First-principles data

At the HSE06 level, CsK2Br3 (space group P-3m1) shows a volume of 41 Å³ per atom.
According to optB88-vdW, hexagonal-diamond Ge (space group P63/mmc) (+1.2% biaxial strain in the (11-20) plane) has a volume of 25 Å³ per atom. Experiment gives unstrained Ge (Fd-3m) a volume of 22.63 Å³/atom (298 K, diffraction).
According to TPSS, Ti2Pt2GeSi (space group P-4m2) (+1.2% biaxial strain in the (001) plane) has a volume of 17 Å³ per atom.
At the r²SCAN level, hexagonal intermetallic AuAg (space group P-6m2) shows a volume of 17 Å³ per atom.
At the HSE06 level, cubic Sc4PSe3 (space group Pm-3m) ((111) plane strained biaxially by +1%) shows a volume of 20 Å³ per atom.
According to PET-OMat-S (machine-learned potential), inverse spinel Zn2SnO4 (space group Imma) has a volume of 12 Å³ per atom.
According to PET-MAD-S 1.6+D3(BJ) (machine-learned potential), orthorhombic Al3P2As (space group Imm2) has a volume of 21 Å³ per atom.
At the r2SCAN+rVV10 level, tetragonal tungsten germanide WGe2 (space group I4/mmm) shows a volume of 15 Å³ per atom.